First-principles data

HfSnO4 (Cmmm), -1.5% uniaxial strain along [010]; HSE06@PBE; calculated minimum direct band gap 3.947 eV
Rb2PbO3 (Cmcm), +1.6% uniaxial strain along [100]; HSE06@PBE; calculated minimum direct band gap 2.773 eV
YSc2In2N5 (R3m); rSCAN; calculated minimum direct band gap 2.135 eV
cubic BaTiO3 (Pm-3m), (001) plane strained biaxially by -0.8%; GW (G0W0@PBEsol); calculated minimum direct band gap 3.308 eV [observed: unstrained BaTiO3 (Pm-3m): band gap = 3.41 eV (thermal gap from high-temperature equilibrium conductivity (above 600 C), conductivity minimum vs PO2)]
In3GaTe4, sheet, -1.5% equibiaxial in-plane strain; HSE06; calculated minimum direct band gap 2.195 eV
InSc2N3 (P-3m1); PBEsol; calculated minimum direct band gap 2.050 eV
InGaS3 (Cm), +1.5% biaxial strain in the (010) plane, other dimensions held; HSE06@PBE; calculated minimum direct band gap 1.929 eV [observed: unstrained InGaS3 (P61): band gap = 2.73 eV (imaging spectroscopic ellipsometry)]
Sn3GeS2Se6 (P-3m1); PBE0@PBE; calculated minimum direct band gap 1.665 eV
2H-WS2 (P63/mmc), -2.25% uniaxial strain along [11-20], other dimensions held; r2SCAN+D3(BJ); calculated minimum direct band gap 2.058 eV [observed: unstrained WS2 (P63/mmc): smallest direct gap = 2.0 eV (300 K, A exciton transition energy, exciton binding not added)]
ZrTiO4 (Cmmm); r2SCANh; calculated minimum direct band gap 3.518 eV [observed: ZrTiO4 (alloy, Pbcn): band gap = 3.65 eV (diffuse reflectance at room temperature)]
K5AuAs2 (P6_3/mmc), (10-10) plane strained biaxially by -0.8%; PBEsol; calculated minimum direct band gap 0.472 eV
pyrochlore In2Ge2O7, at a pressure of 6 GPa; HSE06@PBE; calculated minimum direct band gap 3.319 eV [observed: In2Ge2O7 (C2/m) at ambient pressure: band gap = 4.43 eV]
Sr2CaO3 (P-3m1); HSEsol; calculated minimum direct band gap 4.999 eV
ScSbS3, sheet; r2SCAN; calculated minimum direct band gap 1.890 eV
θ-Al2O3, at a pressure of 7.5 GPa; HSE06@PBE; calculated minimum direct band gap 7.050 eV [observed: Al2O3 (α (sapphire), R-3c) at ambient pressure: band gap = 8.8 eV]
YNbO4 (P2_1); PBE; calculated minimum direct band gap 3.118 eV [observed: YNbO4 (monoclinic fergusonite, C2/c): band gap = 4.55 eV (powder, UV-vis diffuse reflectance)]
ScBaPI2 (P-6m2), at 6 GPa; PBE0; calculated minimum direct band gap 2.076 eV
InGa2BN4 (Cm); HSE06@PBE; calculated minimum direct band gap 2.196 eV
CsAlSiO4 (Pna21), +2.4% shear strain between [010] and [001]; HSE06; calculated minimum direct band gap 6.440 eV
CdZnO2 (P3m1), fixed MgZnO2 cell; PBE (remark: doubtful: the gap is so narrow that the bands may be crossed or inverted); calculated minimum direct band gap 0.091 eV
MgZnO2 (Cm), (001) plane strained biaxially by +1.5%; HSE06@PBE; calculated minimum direct band gap 3.630 eV [observed: MgZnO2 (alloy, P63mc): band gap = 4.5 eV (film)]
LiSbS2 (R-3m), fixed LiSbSe2 cell; GW (G0W0@PBE); calculated minimum direct band gap 1.596 eV
AlH3 (R-3c), [0001] axis strained uniaxially by -1%; GW (G0W0@PBE); calculated minimum direct band gap 4.492 eV [observed: unstrained AlH3 (R-3c): optical gap = 3.72 eV (powder, UV-vis diffuse reflectance absorption edge)]
Li2GaInO4 (C2/m); HSE06; calculated minimum direct band gap 4.732 eV
SiC3 (P-4m2), (001) plane strained biaxially by +1.5%; HSE06; calculated minimum direct band gap 2.731 eV
dolomite CaMgC2O6, (0001) plane strained biaxially by -3.6%; HSE06@PBE; calculated minimum direct band gap 7.622 eV
Ge4SSe2Te (Pm); LDA; calculated minimum direct band gap 0.625 eV
B3 BeTe; PBE; calculated minimum direct band gap 3.655 eV [observed: smallest direct gap = 4.1 eV (zinc blende, 300 K, optical reflection)]
CdZnSSe (Pmm2), at a pressure of 1 GPa; GW (G0W0@PBE); calculated minimum direct band gap 1.867 eV [observed: Cd0.5Zn0.5S0.5Se0.5 (wurtzite, P63mc): band gap = 2.45 eV (film, 300 K, optical transmission)]
ScAl3O6 (P-3m1), at a pressure of 4 GPa; LDA; calculated minimum direct band gap 4.229 eV
Rb5AgTe3 (P-62m), at 4 GPa; HSE06@PBE; calculated minimum direct band gap 1.731 eV
Sc2GeSiO7 (Cm); WC; calculated minimum direct band gap 4.609 eV